Relaxed structures from a DFT study of interstitial Mn in CdSe (P63mc)

They can include metastable forms and reference structures, such as a clean host or a free molecule. Learned potentials proposed many of the starting structures, and made any amorphous part.

A periodic cell (Cd24MnSe24, charge +3, atomic moments summing to 3.9 μB), relaxed in r2SCAN+rVV10 with forces of up to 0.13 eV/Å left:
49
Lattice="8.6326 0 -7.0431 -4.3163 7.476 -7.0431 4.3163 7.476 7.0431" pbc="T T T"
Mn 4.332 7.332 -12.791
Se 4.378 5.007 -7.879
Se 2.076 8.72 -7.877
Se 6.539 8.812 -7.899
Cd -1.814 6.17 -7.193
Cd 4.347 2.513 -7.019
Cd 2.224 6.245 -7.012
Cd 6.496 6.334 -7.027
Cd 4.293 9.847 -7.02
Cd 8.664 10.125 -6.99
Se 8.649 2.284 -4.505
Se -2.225 6.309 -4.487
Se 6.609 13.768 -4.49
Se 4.292 2.55 -4.38
Se 6.483 6.199 -4.408
Se 2.146 6.304 -4.391
Se 4.393 9.934 -4.398
Se 8.663 9.934 -4.362
Se 0.086 10.092 -4.32
Cd 8.621 4.941 -3.588
Cd 0.038 4.986 -3.575
Cd 4.349 12.419 -3.603
Cd 4.292 5.036 -3.499
Cd 6.518 8.668 -3.476
Cd 10.8 8.669 -3.476
Cd -2.002 8.799 -3.462
Cd 2.208 8.774 -3.461
Cd 2.18 1.295 -3.443
Cd 6.377 1.299 -3.434
Cd 8.666 12.357 -3.429
Cd 0.066 12.57 -3.396
Se 8.449 4.828 -0.955
Se 4.526 12.332 -0.963
Se 4.252 5.025 -0.862
Se -0.001 5.126 -0.941
Se 2.137 1.245 -0.782
Se 6.54 8.684 -0.847
Se 10.828 8.688 -0.808
Se 2.144 8.805 -0.828
Se 0.02 12.685 -0.705
Cd 10.482 6.138 -0.155
Cd -0.011 2.691 -0.138
Cd 4.29 2.578 0.089
Cd 6.416 6.212 0.053
Cd 2.158 6.323 0.055
Cd 4.381 9.871 0.058
Se 2.169 6.181 2.696
Se 6.542 6.285 2.696
Se 4.305 9.962 2.694

A periodic cell (Cd24MnSe24, charge +1, atomic moments summing to 3.8 μB), relaxed in r2SCAN+rVV10 with forces of up to 0.17 eV/Å left:
49
Lattice="8.6326 0 -7.0431 -4.3163 7.476 -7.0431 4.3163 7.476 7.0431" pbc="T T T"
Se 2.114 8.719 -7.952
Se 4.299 4.95 -7.903
Se 6.453 8.725 -7.727
Cd 8.394 2.643 -7.215
Cd 6.459 13.684 -7.051
Cd 6.432 6.186 -7.018
Cd 2.182 6.256 -7.04
Cd -0.044 9.932 -7.044
Cd 4.229 9.98 -7.038
Cd 8.656 9.968 -6.987
Mn -3.152 8.166 -5.383
Se 8.511 2.571 -4.511
Se -2.172 6.112 -4.497
Se 4.262 2.505 -4.374
Se 6.485 6.206 -4.39
Se 2.228 6.292 -4.408
Se 0.158 10.012 -4.412
Se 4.386 9.992 -4.411
Se 8.633 9.96 -4.371
Se 6.526 13.734 -4.42
Cd 0.117 5.01 -3.598
Cd 2.13 1.254 -3.5
Cd 6.413 1.255 -3.538
Cd 4.334 4.985 -3.495
Cd 8.677 5.076 -3.504
Cd 6.492 8.693 -3.522
Cd 2.275 8.765 -3.478
Cd 8.608 12.419 -3.482
Cd 4.38 12.466 -3.548
Cd -1.889 8.868 -3.21
Se -0.02 5.091 -0.97
Se -0.079 12.399 -0.953
Se 4.305 4.946 -0.862
Se 8.613 4.973 -0.884
Se 2.152 8.724 -0.853
Se 6.437 8.675 -0.884
Se 10.678 8.68 -0.918
Se 4.406 12.402 -0.908
Se 2.04 1.191 -0.758
Cd 2.166 13.447 -0.16
Cd 2.171 6.226 -0.023
Cd 6.456 6.204 0.016
Cd 4.32 9.926 0.026
Cd 8.55 9.937 0.024
Se 2.196 6.23 2.61
Se 6.544 6.266 2.663
Se 4.308 9.981 2.673
Cd 4.375 5.021 3.456
Cd 2.147 8.711 3.491

A periodic cell (Cd24MnSe24, charge +2, atomic moments summing to 4.6 μB), relaxed in r2SCAN+rVV10 with forces of up to 0.14 eV/Å left:
49
Lattice="8.6326 0 -7.0431 -4.3163 7.476 -7.0431 4.3163 7.476 7.0431" pbc="T T T"
Mn 4.343 7.39 -12.615
Se 4.358 4.984 -7.87
Se 2.114 8.736 -7.873
Se 6.516 8.786 -7.878
Cd -1.903 6.181 -7.175
Cd 4.327 2.484 -7.014
Cd 2.223 6.258 -7.02
Cd 6.472 6.298 -7.025
Cd 4.306 9.907 -7.016
Se 8.65 2.339 -4.483
Se -2.215 6.305 -4.452
Se 6.593 13.768 -4.462
Se 4.289 2.538 -4.379
Se 6.476 6.203 -4.401
Se 2.154 6.298 -4.395
Se 8.664 9.929 -4.373
Se 4.392 9.958 -4.393
Se 0.077 10.059 -4.348
Cd 0.077 4.968 -3.554
Cd 8.635 4.983 -3.58
Cd 4.309 12.424 -3.56
Cd 2.159 1.287 -3.479
Cd 4.293 5.027 -3.505
Cd 6.517 8.679 -3.487
Cd 10.805 8.673 -3.491
Cd 2.214 8.772 -3.483
Cd 6.375 1.317 -3.426
Cd -2.01 8.812 -3.432
Cd 8.666 12.339 -3.416
Cd 0.069 12.535 -3.433
Se 8.502 4.882 -0.944
Se 4.285 5 -0.871
Se -0.001 5.122 -0.927
Se 6.514 8.706 -0.857
Se 2.154 8.775 -0.851
Se 4.485 12.387 -0.934
Se 2.133 1.251 -0.807
Se 10.825 8.699 -0.821
Se 0.027 12.608 -0.747
Cd -0.012 2.674 -0.142
Cd 10.577 6.149 -0.138
Cd 6.425 6.232 0.019
Cd 2.183 6.291 0.024
Cd 4.351 9.909 0.022
Cd 0.036 10.054 0.037
Cd 4.294 2.546 0.059
Se 2.189 6.184 2.671
Se 6.531 6.28 2.668
Se 4.298 9.968 2.668

A periodic cell (Cd24MnSe24, charge +2, atomic moments summing to 4.5 μB), relaxed in r2SCAN+rVV10:
49
Lattice="8.6326 0 -7.0431 -4.3163 7.476 -7.0431 4.3163 7.476 7.0431" pbc="T T T"
Cd 4.368 4.989 -10.532
Se 2.204 8.692 -8.06
Se 6.579 8.688 -8.015
Se 4.388 4.954 -7.897
Cd 2.153 6.069 -7.226
Cd 4.487 9.999 -7.23
Cd 6.534 6.228 -7.06
Cd 6.527 13.691 -7.083
Cd 8.56 10.016 -6.901
Mn 2.219 8.724 -5.586
Se 2.188 6.404 -4.457
Se 0.179 9.904 -4.485
Se 4.204 9.875 -4.452
Se 4.308 2.523 -4.41
Se 8.722 2.518 -4.431
Se -2.126 6.207 -4.429
Se 6.532 6.238 -4.433
Se 6.512 13.645 -4.424
Se 8.608 9.966 -4.295
Cd 6.518 1.242 -3.855
Cd 4.369 5.032 -3.61
Cd -2.091 8.692 -3.628
Cd 4.315 12.452 -3.615
Cd 2.191 1.224 -3.511
Cd 0.039 5.037 -3.536
Cd 8.658 4.988 -3.499
Cd 6.454 8.689 -3.519
Cd 0.076 12.445 -3.528
Cd 2.099 8.746 -2.87
Se 4.316 5.029 -0.959
Se 4.288 12.389 -0.963
Se 2.147 1.184 -0.873
Se 0.041 4.988 -0.909
Se 8.64 5.011 -0.865
Se 6.473 8.71 -0.894
Se 10.815 8.706 -0.873
Se 0.026 12.408 -0.904
Se 2.179 8.702 -0.391
Cd 4.254 2.539 -0.243
Cd 0.009 2.501 -0.046
Cd 6.466 6.232 -0.016
Cd 8.644 9.918 -0.024
Cd 2.167 13.644 -0.014
Cd 2.167 6.089 0.125
Cd 4.444 9.996 0.12
Se 6.495 6.235 2.61
Se 2.214 6.194 2.735
Se 4.374 10.012 2.732
Cd 2.191 8.728 3.521

A periodic cell (Cd24MnSe24, charge +2, atomic moments summing to 4.6 μB), relaxed in r2SCAN+rVV10 with forces of up to 0.15 eV/Å left:
49
Lattice="8.6326 0 -7.0431 -4.3163 7.476 -7.0431 4.3163 7.476 7.0431" pbc="T T T"
Mn 4.304 7.495 -8.977
Se 4.279 5.115 -7.975
Se 2.224 8.681 -7.975
Se 6.346 8.683 -7.97
Cd 8.646 2.482 -6.995
Cd 1.996 6.168 -6.938
Cd 6.565 6.17 -6.938
Cd 4.276 10.131 -6.941
Se 4.186 2.603 -4.442
Se 8.601 9.855 -4.444
Se 0.108 10.055 -4.443
Se 8.629 2.471 -4.324
Se 6.473 6.228 -4.347
Se -2.232 6.274 -4.323
Se 2.104 6.261 -4.346
Se 4.321 10.035 -4.349
Se 6.497 13.776 -4.33
Cd 6.309 1.384 -3.653
Cd 8.595 12.302 -3.659
Cd -2.007 8.829 -3.65
Cd 2.091 1.275 -3.5
Cd -0.051 4.998 -3.485
Cd 8.646 4.994 -3.485
Cd 4.283 5.06 -3.495
Cd 2.194 8.747 -3.503
Cd 6.424 8.714 -3.497
Cd 4.306 12.533 -3.484
Se 2.156 1.23 -0.854
Se 4.332 5.012 -0.87
Se 8.607 5.067 -0.851
Se 2.108 8.688 -0.877
Se 6.411 8.784 -0.873
Se 10.783 8.776 -0.856
Se -0.079 12.473 -0.858
Se 4.214 12.452 -0.85
Se 0.016 4.958 -0.85
Cd 4.256 2.545 -0.027
Cd 2.161 6.213 0.034
Cd 6.449 6.302 0.032
Cd 10.757 6.291 0.044
Cd 8.593 9.924 -0.023
Cd 0.028 10.002 -0.024
Cd 4.233 9.965 0.032
Cd 2.076 13.703 0.048
Se 2.145 6.232 2.664
Se 6.479 6.281 2.662
Se 4.272 10.008 2.662
Cd 4.324 5.06 3.537
Cd 2.17 8.71 3.54

A periodic cell (Cd24MnSe24, charge +1, atomic moments summing to 3.9 μB), relaxed in r2SCAN+rVV10:
49
Lattice="8.6326 0 -7.0431 -4.3163 7.476 -7.0431 4.3163 7.476 7.0431" pbc="T T T"
Cd 4.349 5.014 -10.581
Cd 2.159 8.706 -10.585
Se 2.118 8.714 -7.951
Se 6.473 8.737 -7.952
Se 4.31 4.961 -7.945
Cd 8.611 2.483 -7.062
Cd 2.167 6.23 -7.095
Cd 6.448 6.246 -7.11
Cd 4.289 9.914 -7.074
Cd 4.329 2.501 -7.02
Cd -0.022 9.926 -7.033
Cd 8.582 9.991 -7.022
Mn 4.337 7.516 -4.781
Se 4.317 2.483 -4.386
Se 8.611 2.498 -4.419
Se -2.133 6.26 -4.42
Se 2.199 6.261 -4.391
Se 6.472 6.258 -4.402
Se -0.018 10.003 -4.396
Se 4.317 9.959 -4.363
Se 8.663 9.994 -4.388
Se 6.489 13.693 -4.418
Cd 2.174 1.236 -3.496
Cd 8.713 4.922 -3.453
Cd -0.075 4.953 -3.477
Cd -2.171 8.746 -3.545
Cd 4.329 12.586 -3.461
Cd 4.344 4.879 -3.373
Cd 2.033 8.798 -3.354
Cd 6.606 8.802 -3.35
Se 2.135 1.237 -0.865
Se -0.011 4.989 -0.862
Se 10.772 8.715 -0.868
Se -0.023 12.463 -0.863
Se 4.288 4.968 -0.778
Se 8.598 4.952 -0.84
Se 2.128 8.729 -0.762
Se 6.478 8.702 -0.763
Se 4.314 12.442 -0.848
Cd 2.128 6.222 0.04
Cd 6.458 6.196 0.045
Cd 10.763 6.226 -0.019
Cd 4.31 9.962 0.029
Cd 2.14 13.698 -0.021
Se 6.46 6.219 2.678
Se 2.132 6.261 2.676
Se 4.349 9.98 2.666
Cd 4.284 5.006 3.549
Cd 2.184 8.752 3.542

A periodic cell (Cd24MnSe24, charge +1, atomic moments summing to 3.9 μB), relaxed in r2SCAN+rVV10 with forces of up to 0.11 eV/Å left:
49
Lattice="8.6326 0 -7.0431 -4.3163 7.476 -7.0431 4.3163 7.476 7.0431" pbc="T T T"
Cd 2.196 8.712 -10.585
Cd 6.405 8.748 -10.427
Se 2.21 8.707 -7.952
Se 4.312 4.983 -7.893
Se 6.49 8.701 -7.833
Cd 0.03 9.916 -7.124
Cd 2.153 6.234 -7.027
Cd 6.457 6.207 -6.998
Cd 8.648 9.945 -6.994
Cd 4.319 9.97 -7.042
Mn 0.091 7.432 -4.887
Se 4.337 2.462 -4.406
Se 8.661 2.495 -4.395
Se -2.085 6.222 -4.424
Se 6.494 6.25 -4.366
Se 0.039 9.902 -4.405
Se 4.397 9.97 -4.402
Se 8.704 9.958 -4.362
Se 6.542 13.711 -4.434
Se 2.193 6.228 -4.322
Cd 4.467 4.886 -3.451
Cd 8.64 4.975 -3.507
Cd 6.537 8.736 -3.478
Cd 8.594 12.413 -3.47
Cd 4.404 12.46 -3.535
Cd 0.019 4.833 -3.356
Cd 2.324 8.814 -3.36
Se 2.165 1.207 -0.895
Se 8.644 4.968 -0.875
Se 10.807 8.704 -0.866
Se -0.001 12.404 -0.886
Se 4.354 12.418 -0.898
Se -0.011 4.951 -0.768
Se 4.317 4.957 -0.84
Se 2.189 8.71 -0.773
Se 6.503 8.695 -0.849
Cd 2.169 13.646 -0.097
Cd 0.024 2.431 0.014
Cd 2.162 6.202 0.017
Cd 6.495 6.205 -0.002
Cd 10.799 6.212 -0.031
Cd 4.369 9.96 0.023
Cd 8.657 9.953 -0.006
Se 6.528 6.172 2.639
Se 2.172 6.196 2.653
Se 4.362 9.925 2.659
Cd 4.345 5.046 3.538
Cd 2.213 8.678 3.547
Cd 6.514 8.663 3.51

A periodic cell (Cd24MnSe24, charge +2, atomic moments summing to 4.5 μB), relaxed in r2SCAN+rVV10:
49
Lattice="8.6326 0 -7.0431 -4.3163 7.476 -7.0431 4.3163 7.476 7.0431" pbc="T T T"
Cd 6.469 8.735 -10.568
Cd 4.3 4.996 -10.528
Se 4.278 5.027 -7.896
Se 2.108 8.72 -7.947
Se 6.45 8.724 -7.917
Cd 2.097 6.245 -7.058
Cd 6.483 6.236 -7.075
Cd 4.276 9.932 -7.074
Cd 8.595 9.988 -7.082
Cd 8.511 2.558 -6.914
Cd 0.091 10.011 -6.917
Se 4.157 2.398 -4.456
Se 2.137 6.245 -4.431
Se 6.462 6.177 -4.416
Se 4.26 10.002 -4.416
Se 8.679 10.002 -4.423
Se 6.492 13.717 -4.429
Se 8.572 2.497 -4.304
Se -2.142 6.198 -4.297
Se 0.02 10.021 -4.306
Cd 6.472 8.728 -3.854
Cd 4.266 4.973 -3.612
Cd 4.335 12.503 -3.608
Cd 6.42 1.22 -3.53
Cd 0.042 4.971 -3.524
Cd 8.639 4.996 -3.497
Cd 2.15 8.707 -3.497
Cd 2.144 1.241 -2.863
Se 4.245 4.926 -0.959
Se 6.451 8.723 -1.013
Se 10.839 8.698 -0.957
Se 4.261 12.525 -0.957
Se -0.019 4.955 -0.898
Se 8.659 4.967 -0.861
Se 2.103 8.673 -0.862
Se 0 12.474 -0.905
Se 2.135 1.245 -0.381
Cd 6.43 6.098 -0.209
Cd 4.187 10.048 -0.2
Cd 8.738 10.007 -0.195
Cd 2.127 6.181 -0.004
Cd 10.808 6.231 -0.015
Cd 2.114 13.586 0.138
Mn 6.451 8.717 1.463
Se 2.149 6.214 2.622
Se 6.469 6.399 2.581
Se 4.458 9.9 2.588
Cd 2.181 8.696 3.433
Cd 4.319 5.047 3.51

A periodic cell (Cd24MnSe24, charge +2, atomic moments summing to 4.6 μB), relaxed in r2SCAN+rVV10 with forces of up to 0.17 eV/Å left:
49
Lattice="8.6326 0 -7.0431 -4.3163 7.476 -7.0431 4.3163 7.476 7.0431" pbc="T T T"
Cd 4.379 5.004 -10.529
Cd 2.179 8.675 -10.518
Cd 6.434 8.759 -10.508
Se 4.33 5.01 -7.863
Se 2.2 8.684 -7.845
Se 6.415 8.706 -7.838
Cd 2.027 6.119 -7.183
Cd 6.619 6.145 -7.175
Cd 4.297 10.156 -7.173
Cd 4.344 2.497 -7.006
Cd 0.007 9.926 -7.005
Cd 8.6 9.975 -7.003
Mn 4.323 7.522 -5.422
Se 2.282 6.288 -4.456
Se 4.343 2.43 -4.37
Se 8.597 2.511 -4.377
Se -2.119 6.282 -4.372
Se 6.388 6.303 -4.45
Se 4.31 9.884 -4.437
Se -0.056 9.998 -4.368
Se 8.695 10.005 -4.369
Se 6.509 13.668 -4.372
Cd 2.178 1.212 -3.485
Cd -0.026 4.963 -3.539
Cd 8.693 4.983 -3.543
Cd 4.312 12.537 -3.531
Cd 4.341 4.841 -3.416
Cd 2.023 8.785 -3.405
Cd 6.599 8.813 -3.413
Se 2.181 1.228 -0.855
Se 0.12 4.936 -0.915
Se 8.618 5.126 -0.916
Se 10.802 8.746 -0.852
Se 4.206 12.385 -0.907
Se 4.332 4.949 -0.823
Se 2.124 8.714 -0.816
Se 6.485 8.747 -0.822
Se -0.026 12.445 -0.847
Cd 0.027 2.453 0.017
Cd 2.204 6.232 0.038
Cd 6.438 6.26 0.031
Cd 10.819 6.27 0.026
Cd 4.301 9.925 0.031
Cd 2.106 13.711 0.026
Se 6.449 6.206 2.656
Se 2.157 6.282 2.661
Se 4.376 9.977 2.656
Cd 4.286 5.004 3.567
Cd 2.214 8.76 3.562

A periodic cell (Cd24MnSe24, charge +1, atomic moments summing to 3.9 μB), relaxed in r2SCAN+rVV10:
49
Lattice="8.6326 0 -7.0431 -4.3163 7.476 -7.0431 4.3163 7.476 7.0431" pbc="T T T"
Cd 4.312 4.987 -10.56
Se 2.099 8.706 -7.971
Se 4.255 4.963 -7.927
Se 6.423 8.705 -7.945
Cd 8.606 2.516 -7.059
Cd 6.403 6.221 -7.052
Cd 4.256 9.943 -7.092
Cd 2.168 6.264 -7.036
Cd -2.199 6.374 -6.92
Cd 8.478 9.897 -6.899
Se -0.028 9.975 -4.469
Se 4.336 9.977 -4.458
Se 4.316 2.509 -4.417
Se 8.628 2.511 -4.426
Se 6.472 6.237 -4.421
Se 2.145 6.259 -4.416
Se 6.484 13.71 -4.399
Se -2.167 6.258 -4.328
Se 8.623 9.958 -4.314
Cd 6.477 1.27 -3.569
Cd 4.311 4.998 -3.572
Cd 8.64 5.003 -3.584
Cd 2.155 8.774 -3.618
Cd 4.313 12.465 -3.592
Cd 0.012 5.022 -3.519
Cd 6.44 8.707 -3.528
Cd -2.166 8.773 -3.538
Mn 2.05 11.181 -1.313
Se 2.119 1.277 -0.915
Se -0.052 5.01 -0.884
Se 4.301 5.005 -0.93
Se 8.616 4.95 -0.939
Se 2.124 8.725 -0.91
Se 6.468 8.708 -0.895
Se 10.78 8.72 -0.878
Se 4.225 12.418 -0.893
Se -0.024 12.463 -0.888
Cd 4.281 2.513 -0.062
Cd 6.474 6.212 -0.053
Cd 2.135 6.108 0.024
Cd 10.642 6.274 0.034
Cd 8.615 9.954 -0.005
Cd 4.382 9.872 0.123
Se 2.186 6.249 2.637
Se 6.492 6.257 2.581
Se 4.321 9.993 2.714
Cd 4.358 4.982 3.443
Cd 2.171 8.721 3.533
Cd 6.497 8.721 3.49

A periodic cell (Cd48MnSe48, charge +1, atomic moments summing to 3.8 μB), relaxed in r2SCAN+rVV10:
97
Lattice="0 0 14.0861 12.9489 7.476 0 0 14.9521 0" pbc="T T T"
Cd 2.2 6.255 0.008
Cd 6.525 13.719 0.007
Cd 4.274 17.413 0.026
Cd 10.773 21.168 0.011
Mn 1.104 0.637 1.734
Se 12.786 10.044 2.519
Se 2.155 13.53 2.519
Se 2.23 6.223 2.648
Se 6.526 6.277 2.627
Se 0.002 9.915 2.616
Se 4.303 9.993 2.624
Se 8.588 9.989 2.615
Se 10.802 13.678 2.627
Se 6.509 13.77 2.644
Se 8.696 17.461 2.626
Se 10.827 21.197 2.643
Se 4.419 17.502 2.67
Cd 0.051 5.088 3.538
Cd 2.169 8.72 3.514
Cd 10.705 8.73 3.528
Cd 6.449 8.755 3.518
Cd 4.441 12.452 3.534
Cd 8.635 12.461 3.512
Cd 10.809 16.16 3.512
Cd 8.648 19.941 3.508
Cd 12.925 19.855 3.524
Cd 4.417 5.026 3.558
Cd 6.559 16.26 3.561
Cd 2.384 16.324 3.894
Se 2.152 8.717 6.147
Se 8.631 12.451 6.145
Se 10.789 16.193 6.148
Se 8.623 19.928 6.146
Se 0.005 4.969 6.164
Se 4.326 4.975 6.199
Se 6.471 8.719 6.151
Se 10.794 8.723 6.162
Se 0.008 12.455 6.159
Se 4.311 12.467 6.161
Se 6.477 16.205 6.199
Se 2.201 16.216 6.442
Cd 2.167 6.234 7.035
Cd 6.482 6.234 7.043
Cd 4.312 9.958 7.012
Cd 8.623 9.963 7.022
Cd 6.488 13.703 7.03
Cd 10.782 13.706 7.013
Cd 8.646 17.443 7.042
Cd 12.943 17.431 7.022
Cd 10.779 21.168 7.005
Cd 12.909 9.981 7.106
Cd 2.154 13.655 7.109
Cd 4.401 17.488 7.203
Se 10.776 21.169 9.644
Se 2.173 6.23 9.673
Se 6.479 6.218 9.684
Se 4.301 9.942 9.651
Se 8.593 9.974 9.661
Se 6.486 13.71 9.669
Se 10.763 13.705 9.653
Se 8.629 17.448 9.683
Se 12.938 17.402 9.661
Se 12.919 9.973 9.759
Se 2.147 13.673 9.759
Se 4.298 17.427 9.834
Cd 6.455 8.709 10.543
Cd 10.725 8.7 10.506
Cd 4.355 12.422 10.506
Cd 12.937 12.509 10.503
Cd 10.774 16.186 10.549
Cd 12.899 19.884 10.509
Cd 4.321 5.008 10.585
Cd 2.151 8.714 10.558
Cd 8.627 12.453 10.558
Cd 2.107 16.167 10.589
Cd 6.505 16.18 10.583
Cd 8.633 19.933 10.563
Se 0.01 5.113 13.146
Se 10.701 8.675 13.146
Se 4.438 12.4 13.148
Se 4.307 4.951 13.227
Se 2.142 8.733 13.197
Se 6.447 8.682 13.18
Se 8.641 12.431 13.197
Se 6.442 16.194 13.225
Se 10.742 16.189 13.185
Se 8.629 19.93 13.201
Se 12.867 19.876 13.15
Se 2.036 16.124 13.381
Cd 12.718 10.138 13.901
Cd 2.195 13.419 13.901
Cd 6.468 6.201 14.075
Cd 4.315 9.932 14.073
Cd 8.578 9.942 14.064
Cd 10.762 13.717 14.075
Cd 8.601 17.445 14.074
Cd 12.903 17.402 14.064

A periodic cell (Cd24MnSe24, charge +2, atomic moments summing to 4.5 μB), relaxed in r2SCAN+rVV10:
49
Lattice="8.6326 0 -7.0431 -4.3163 7.476 -7.0431 4.3163 7.476 7.0431" pbc="T T T"
Cd 4.344 5 -10.589
Cd 6.361 8.676 -10.423
Se 1.984 8.823 -7.966
Se 4.287 5.043 -7.932
Se 6.381 8.731 -7.814
Cd 2.098 6.248 -7.118
Cd 8.592 9.978 -7.056
Cd 6.458 6.228 -7.011
Cd -2.142 6.253 -7.037
Cd 4.234 10.013 -7.032
Cd -0.03 9.959 -6.366
Se 4.307 2.521 -4.515
Se 8.69 2.531 -4.474
Se 2.111 6.31 -4.466
Se -2.159 6.283 -4.412
Se 6.517 6.263 -4.374
Se 4.284 9.992 -4.408
Se 8.62 9.996 -4.403
Se 6.457 13.687 -4.375
Se -0.013 9.992 -3.884
Cd 6.591 1.227 -3.702
Cd 4.292 5.143 -3.687
Cd 10.754 8.728 -3.55
Cd 6.461 8.775 -3.551
Cd 8.665 4.994 -3.524
Cd -0.008 5.054 -3.526
Cd 4.289 12.465 -3.518
Cd 2.263 8.703 -3.382
Mn 4.276 2.503 -2.038
Se 2.279 1.329 -0.926
Se 4.273 4.822 -0.912
Se -0.031 5.014 -0.899
Se 8.626 4.989 -0.897
Se 6.396 8.698 -0.893
Se 10.81 8.711 -0.892
Se 4.278 12.461 -0.892
Se 2.15 8.694 -0.773
Se -0.005 12.516 -0.782
Cd 8.598 9.972 -0.296
Cd -0.001 2.533 -0.084
Cd 6.457 6.196 -0.085
Cd 2.121 6.192 0.008
Cd 10.752 6.238 0.032
Cd 4.286 9.992 0.032
Se 2.168 6.24 2.633
Se 6.453 6.185 2.569
Se 4.269 10.034 2.669
Cd 6.356 8.66 3.321
Cd 4.302 5.132 3.649

A periodic cell (Cd24MnSe24, charge +1, atomic moments summing to 3.9 μB), relaxed in r2SCAN+rVV10:
49
Lattice="8.6326 0 -7.0431 -4.3163 7.476 -7.0431 4.3163 7.476 7.0431" pbc="T T T"
Mn 4.403 7.54 -11.881
Cd 4.358 4.879 -10.437
Se 4.302 4.982 -7.845
Se 2.154 8.733 -7.844
Se 6.495 8.718 -7.833
Cd 2.133 6.23 -7.029
Cd 6.476 6.212 -7.029
Cd 4.326 9.966 -7.025
Se 4.325 2.535 -4.426
Se 8.657 2.502 -4.406
Se 6.489 6.23 -4.396
Se -2.137 6.253 -4.417
Se 2.169 6.278 -4.394
Se 0.055 9.995 -4.418
Se 4.373 9.999 -4.392
Se 8.654 9.963 -4.41
Se 6.557 13.758 -4.424
Cd 2.172 1.281 -3.576
Cd 0.125 4.931 -3.486
Cd 4.318 5.012 -3.526
Cd 8.674 5.12 -3.487
Cd 6.509 8.718 -3.518
Cd 2.21 8.767 -3.515
Cd 4.287 12.459 -3.509
Cd 6.387 1.341 -3.393
Cd -2.006 8.812 -3.376
Se 2.182 1.27 -0.94
Se -0.019 4.963 -0.874
Se 4.314 4.993 -0.894
Se 8.635 4.966 -0.875
Se 2.163 8.716 -0.885
Se 6.472 8.724 -0.888
Se 10.769 8.715 -0.935
Se 0.003 12.438 -0.929
Se 4.31 12.481 -0.889
Cd -0.006 2.448 -0.077
Cd 10.803 6.225 -0.083
Cd 2.131 13.734 -0.082
Cd 4.296 2.519 -0.012
Cd 2.15 6.222 -0.042
Cd 6.468 6.234 -0.043
Cd 8.634 9.94 -0.019
Cd 0.037 9.981 0
Cd 4.316 9.975 -0.047
Se 2.205 6.219 2.6
Se 6.527 6.268 2.598
Se 4.318 9.982 2.598
Cd 4.383 5.013 3.479
Cd 2.182 8.71 3.473

A periodic cell (Cd48MnSe48, charge +1, atomic moments summing to 3.8 μB), relaxed in r2SCAN+rVV10:
97
Lattice="0 0 14.0861 12.9489 7.476 0 0 14.9521 0" pbc="T T T"
Cd 10.787 6.233 0.003
Cd 4.313 9.967 0.005
Cd 10.785 13.704 0.006
Cd 4.285 17.416 0.91
Se 0.021 2.483 2.621
Se 2.182 6.22 2.623
Se 6.459 6.226 2.617
Se 10.789 6.232 2.639
Se 0.004 9.968 2.627
Se 4.317 9.98 2.642
Se 8.633 9.975 2.629
Se 2.159 13.735 2.626
Se 6.477 13.735 2.621
Se 10.799 13.705 2.643
Se 8.617 17.436 2.623
Se 4.32 2.493 3.404
Cd 0.011 4.981 3.496
Cd 8.627 4.985 3.494
Cd 2.158 8.726 3.495
Cd 6.478 8.731 3.495
Cd 10.786 8.728 3.494
Cd -0.001 12.456 3.493
Cd 4.319 12.476 3.497
Cd 8.634 12.461 3.497
Cd 10.799 16.201 3.496
Cd 2.015 1.17 3.714
Cd 4.325 5.151 3.7
Cd 6.623 16.119 3.709
Se 8.634 4.988 6.135
Se 2.152 8.742 6.138
Se 6.469 8.742 6.138
Se 10.762 8.713 6.136
Se 4.315 12.453 6.137
Se 8.645 12.452 6.14
Se 12.938 12.468 6.136
Se 10.8 16.191 6.138
Se 12.925 19.923 6.135
Se 2.092 1.217 6.347
Se 4.314 5.044 6.334
Se 6.517 16.167 6.341
Cd 4.306 2.492 6.995
Cd 10.79 6.231 7.027
Cd 2.096 6.278 7.043
Cd 6.536 6.281 7.046
Cd 4.31 9.965 7.029
Cd 8.624 9.97 7.031
Cd 12.855 10.006 7.046
Cd 2.142 13.623 7.037
Cd 10.784 13.712 7.03
Cd 12.943 17.442 7.03
Cd 8.696 17.474 7.043
Cd 6.482 13.625 7.054
Se 10.805 6.243 9.671
Se 2.09 6.271 9.681
Se 6.539 6.27 9.683
Se 0 9.968 9.673
Se 4.318 9.958 9.672
Se 8.631 9.974 9.674
Se 12.882 10.011 9.681
Se 2.161 13.617 9.675
Se 6.474 13.644 9.69
Se 10.78 13.714 9.673
Se 8.703 17.49 9.682
Se 4.315 2.495 9.759
Cd 4.313 5.138 10.419
Cd 2.027 16.113 10.385
Cd 6.608 16.14 10.425
Cd 8.665 5.009 10.587
Cd 10.761 8.715 10.576
Cd 2.156 8.755 10.575
Cd 6.478 8.755 10.576
Cd 4.322 12.426 10.592
Cd 8.655 12.448 10.577
Cd 12.918 12.481 10.591
Cd 10.82 16.186 10.576
Cd 12.921 19.917 10.575
Mn 4.268 2.478 12.447
Se 4.306 4.943 13.101
Se 2.152 16.19 13.075
Se 6.43 16.227 13.108
Se 8.627 4.986 13.222
Se 2.159 8.714 13.214
Se 6.462 8.713 13.214
Se 10.786 8.724 13.214
Se 4.315 12.462 13.227
Se 8.621 12.471 13.216
Se 12.946 12.458 13.226
Se 10.773 16.194 13.214
Se 12.942 19.936 13.214
Cd 0.006 2.484 14.057
Cd 2.166 6.219 14.06
Cd 6.453 6.214 14.052
Cd 8.621 9.972 14.079
Cd 2.153 13.705 14.064
Cd 6.467 13.734 14.057
Cd 8.611 17.444 14.059
Cd 12.941 17.437 14.077
